First-principles data

| Formula | Space group | measured | Functional | Remark | Result |
|---|---|---|---|---|---|
| Sr2CaWO6 | Fm-3m | Sr2CaWO6 (P21/c): optical gap 3.6 eV (at room temperature, from the onset of optical absorption), band gap 3.6 eV (powder, diffuse reflectance) | GW (G0W0 from r2SCAN) | - | calculated smallest direct gap 4.94 eV; quasiparticle weight at the valence band maximum 0.76; Z_CBM 0.81; calculated band gap in the presence of spin-orbit coupling 4.85 eV; calculated lowest direct energy gap with spin–orbit effects 4.92 eV |
| Pb2Rb2Te3 | C2/c, monoclinic | - | r2SCAN+rVV10 | - | calculated smallest direct gap 0.93 eV; calculated band gap in the presence of spin-orbit coupling 0.46 eV |
| Fe3O16P4 | P21/c, monoclinic | - | HSE | - | calculated smallest direct gap 0.48 eV |
| SrCuScS3 | Cmcm | band gap 2.24 eV (powder, diffuse reflectance) | HSE | - | calculated smallest direct gap 2.12 eV; calculated band gap in the presence of spin-orbit coupling 1.88 eV |
| Cm4O3Br4 | Pmm2 | - | HSE | - | calculated smallest direct gap 1.68 eV; calculated band gap in the presence of spin-orbit coupling 1.19 eV |
| Li2S6U2Zr | C2/m, monoclinic | - | HSE | - | calculated smallest direct gap 0.31 eV |
| C10H8N6 | P21, monoclinic | - | HSE | - | calculated smallest direct gap 4.30 eV; calculated band gap in the presence of spin-orbit coupling 3.93 eV |
| AgAl3As2Te2 | P-4m2, tetragonal | - | HSE | - | calculated smallest direct gap 1.64 eV; calculated band gap in the presence of spin-orbit coupling 1.47 eV; calculated lowest direct energy gap with spin–orbit effects 1.49 eV |
| MnO8P2Zn2 | P-1, triclinic | - | HSE | - | calculated smallest direct gap 4.43 eV |
| Ag2PdBr2Cl2 | Cmce | - | HSE | - | calculated smallest direct gap 2.05 eV; calculated band gap in the presence of spin-orbit coupling 1.94 eV |
| Cu2InO4Y | P-3m1, trigonal | - | HSE | - | calculated smallest direct gap 2.78 eV; calculated band gap in the presence of spin-orbit coupling 1.89 eV |
| C14H10Cl3NO4 | C2 | - | HSE | - | calculated smallest direct gap 4.16 eV; calculated band gap in the presence of spin-orbit coupling 4.16 eV |
| GaO4TlZn | R3m, rhombohedral | - | HSE | - | calculated smallest direct gap 1.96 eV; calculated band gap in the presence of spin-orbit coupling 1.94 eV; calculated lowest direct energy gap with spin–orbit effects 1.94 eV |
| K4TlF5 | I4/m | - | HSE | - | calculated smallest direct gap 5.73 eV; calculated band gap in the presence of spin-orbit coupling 5.19 eV; calculated lowest direct energy gap with spin–orbit effects 5.21 eV |
| K3HoV2O8 | P-3m1 | - | HSE | 4f levels left out | calculated smallest direct gap 5.10 eV |
| AsKLi2O4 | I-42m, tetragonal | - | HSE | - | calculated smallest direct gap 6.45 eV; calculated band gap in the presence of spin-orbit coupling 6.22 eV |
| F6MgNaRh | P-31c, trigonal | - | HSE | - | calculated smallest direct gap 4.73 eV; calculated band gap in the presence of spin-orbit coupling 4.66 eV |
| Ba2InF8 | C2/m | - | HSE | - | calculated smallest direct gap 1.93 eV |
| Ca2K3PaSe6 | C2/m, monoclinic | - | HSE | - | calculated smallest direct gap 3.08 eV; calculated band gap in the presence of spin-orbit coupling 2.91 eV; calculated lowest direct energy gap with spin–orbit effects 2.94 eV |
| C13H19NO3 | P21, monoclinic | - | r2SCAN+rVV10 | - | calculated smallest direct gap 3.63 eV |
| Sr2HgNpO6 | C2/m | - | HSE | - | calculated smallest direct gap 2.75 eV |
| Rb2PrHoO4 | P2/m | - | r²SCAN | 4f levels left out | calculated smallest direct gap 3.69 eV |
| C4CaO12Zn3 | R32, rhombohedral | - | HSE | - | calculated smallest direct gap 6.20 eV; calculated band gap in the presence of spin-orbit coupling 6.00 eV |
| Cl2KNa | R-3m, rhombohedral | - | r2SCAN+rVV10 | - | calculated smallest direct gap 5.79 eV |